Computed values

- CaMg3VO5 (R3m): r2SCAN+U largest atomic moment 2.15 μB, magnetisation 0.00 T, lead of parallel spins over the best other order -228 meV per magnetic atom
- Mg4CoNi (F-43m): r2SCAN largest atomic moment 1.70 μB, magnetisation 0.16 T, size of the spin polarisation at Fermi level 5 %, lead of parallel spins over the best other order 27 meV per magnetic atom
- Rb2CuFeCl6 (Fm-3m): HSE06+D3 largest atomic moment 4.03 μB, magnetisation 0.00 T, lead of parallel spins over the best other order -44 meV per magnetic atom
- MnNiAl2 (P4/mmm): r2SCAN largest atomic moment 3.04 μB, magnetisation 0.66 T, size of the spin polarisation at Fermi level 6 %, lead of parallel spins over the best other order 12 meV per magnetic atom [experiment: Ni0.5Mn0.5Al (alloy, Pm-3m): saturation moment per atom 0.385 μB (4 K, vibrating sample magnetometry)]
- SrMn2As2 (P-3m1): r2SCAN largest atomic moment 4.07 μB, magnetisation 0.00 T, lead of parallel spins over the best other order -305 meV per magnetic atom [experiment: ordered moment 3.6 μB (trigonal CaAl2Si2-type, for Mn, neutron diffraction)]
- CrCoAl2 (P4/mmm): r2SCAN (remark: the magnetic order is undecided) largest atomic moment 3.18 μB, magnetisation 0.00 T, size of the spin polarisation at Fermi level 0.00 %, lead of parallel spins over the best other order -132 meV per magnetic atom
- Fe2SnGe (P-3m1): r2SCAN (remark: the magnetic order is undecided) largest atomic moment 2.62 μB, magnetisation 0.71 T, size of the spin polarisation at Fermi level 16 %, lead of parallel spins over the best other order 0.0 meV per magnetic atom
- HfTiSe3 (R3m): r2SCAN+rVV10 (remark: the magnetic order is undecided) largest atomic moment 0.88 μB, magnetisation 0.15 T, size of the spin polarisation at Fermi level 57 %, lead of parallel spins over the best other order 1 meV per magnetic atom
- Co3GaGe2 (P6/mmm): r2SCAN largest atomic moment 0.92 μB, magnetisation 0.00 T, size of the spin polarisation at Fermi level 0.00 %, lead of parallel spins over the best other order -18 meV per magnetic atom
- TiRu2O7 (P21212): r2SCAN+rVV10 largest atomic moment 1.07 μB, magnetisation 0.00 T, size of the spin polarisation at Fermi level 0.00 %
- SrBiCoSbO6 (P-1): r2SCAN+U largest atomic moment 2.63 μB, magnetisation 0.00 T, lead of parallel spins over the best other order -9 meV per magnetic atom
- Co5Ga8 (Pm-3m): r2SCAN (remark: the magnetic order is undecided) largest atomic moment 1.02 μB, magnetisation 0.07 T, size of the spin polarisation at Fermi level 8 %